First-principles data

Q: What does PBEsol give for O6 Pb2 Ti1 Zr1 [P4mm]?
A: The lowest optical phonon at the zone centre (negative if imaginary) is 40.65 cm⁻¹, the mean electronic relative permittivity is 6.537, the long-wavelength refractive index (mean over directions) is 2.557 and the birefringence (extraordinary less ordinary index) is -0.083.
In experiments on PbZr0.5Ti0.5O3 (alloy, P4mm), the refractive index is 2.54 (film, ellipsometry at 633 nm). In experiments on PbZr0.5Ti0.5O3 (perovskite, P4mm), the electronic permittivity is 5.64 (film, spectroscopic ellipsometry).

Q: What does PBEsol give for LiNbO3-type MnSnO3 (biaxially strained by -1% in the (0001) plane)?
A: The volume is 11.6 Å³ per atom.
In experiments on unstrained MnSnO3 (R-3), the volume is 12.02 Å³/atom (diffraction).

Task: estimate the PBEsol result for beta-GaAlO3 (uniaxial strain ∥ [100]: +0.8%).
Answer: hole mass (harmonic mean over directions) 4.304 m_e, energy relative to the unstrained cell 0.344 meV/atom and uniaxial stress, positive in tension 1.291 GPa

Task: estimate the HSE06@PBE result for O5 Ta2 [Cm].
Answer: calculated smallest direct gap 5.149 eV
In experiments on O5 Ta2 (Amm2), the band gap is 4.0 eV (powder, diffuse reflectance).

Task: estimate the PBEsol result for CaTaTe3 [P63/mmc].
Answer: calculated band gap 0.00 eV

Q: What does MACE-MPA-0 (machine-learned potential) give for Cu1 In2 Ni3 [P-6m2]?
A: The elastic constant C44 is 33.90 GPa.

Q: What does GFN1-xTB (tight binding) give for Sn4PbGe5 [R3m]?
A: The elastic constant C44 is 18.00 GPa, the Poisson's ratio (Hill average) is 0.353, the longitudinal speed of sound in a polycrystal is 3.745 km/s, the transverse speed of sound in a polycrystal is 1.786 km/s and the elastic Debye temperature is 194.0 K.

Task: estimate the PBEsol result for Ge1 Si5 [Pmma] (uniaxial strain ∥ [010]: -0.8%) (remark: doubtful).
Answer: mean electron effective mass 0.26 electron masses

Q: What does PBEsol give for Co8 Mo1 Ti3 [R3m]?
A: The density of states within about 0.4 eV of the Fermi level is 1.515 states/eV per atom.

Task: estimate the r2SCAN result for HfNbSiGeO8 [I-4m2].
Answer: density of states within about 0.4 eV of the Fermi level 0.251 states/eV per atom

Task: estimate the LDA result for GeSi3O8 [Immm] (+0.75% biaxial strain in the (001) plane).
Answer: calculated smallest direct gap 3.638 eV

Q: What does r2SCAN give for Bi1 Na1 O6 Zr2 [P4mm]?
A: The volume is 14.4 Å³ per atom.

Task: estimate the HSE06 result for Cd1 Pb1 Te2 [C2/m] (ε_biax = -1.5% in the (001) plane, all other strains zero).
Answer: calculated smallest direct gap 0.909 eV

Task: estimate the PBEsol+D3(BJ) result for zinc-blende SnC [F-43m] (-0.8% uniaxial strain along [110]).
Answer: volume 15.5 Å³ per atom

Q: What does PBEsol give for Co1 Ni1 Ru1 [I4mm] (remark: doubtful)?
A: The net magnetic moment is 0.39 μB per atom.

Task: estimate the PBEsol result for Ge2ScGaTe5 [P3m1] (remark: doubtful: it includes the strain energy of another functional's geometry).
Answer: formation energy -0.44 eV per atom

Q: What does rigid-ion Morse (force field) give for low cristobalite (SiO2)?
A: The elastic constant C44 is 69.62 GPa, the Poisson's ratio (Hill average) is -0.149, the longitudinal speed of sound in a polycrystal is 5.248 km/s, the transverse speed of sound in a polycrystal is 3.944 km/s and the elastic Debye temperature is 532.2 K.
As measured, it has a C44 of 67.2 GPa (single crystal, Brillouin scattering), a Poisson's ratio of -0.16 (α-cristobalite, average over directions) and a Debye temperature of 475 K (cristobalite, low-temperature limit). As measured, SiO2 (P3121) has a transverse speed of sound of 4.09 km/s (295 K, Voigt-Reuss-Hill average of measured elastic constants). As measured, SiO2 (amorphous) has a longitudinal speed of sound of 5.8 km/s (298 K).

Task: estimate the PBE result for Hf1 O2 [Pnma] (remark: doubtful; without LO-TO splitting).
Answer: highest zone-center phonon frequency 951 cm⁻¹
In experiments on Hf1 O2 (monoclinic, P21/c), the highest zone-centre phonon is 774 cm⁻¹ (highest Raman-active mode, Raman spectroscopy).

Q: What does rev-vdW-DF2 give for Cd3 S2 Se1 Sn3 Te3 [Cm] (remark: doubtful: it includes the strain energy of another functional's geometry)?
A: The formation energy is -0.41 eV per atom.

Task: estimate the r2SCAN result for WMo2C3 [P-6m2] (+1% uniaxial strain along [1-100]).
Answer: mean transverse strain -0.201 %

Task: estimate the SevenNet-0 (machine-learned potential) result for O6 Pb1 Sr2 Ti1 [P4/mmm].
Answer: volume 14.0 Å³ per atom

Q: What does revTPSS give for MgSc2C2 [P-6m2] (-1% biaxial strain in the (0001) plane)?
A: The energy relative to the unstrained cell is 2.992 meV/atom and the mean in-plane stress, positive in tension is -2.574 GPa.

Q: What does PBE give for Si2CGe [R3m] (-0.5% biaxial strain in the (0001) plane)?
A: The strain normal to the (0001) plane is 0.307 %.

Q: What does GFN1-xTB (tight binding) give for B2 N1 P1 [R3m] (biaxially strained by +1.6% in the (11-20) plane)?
A: The volume is 9.2 Å³ per atom.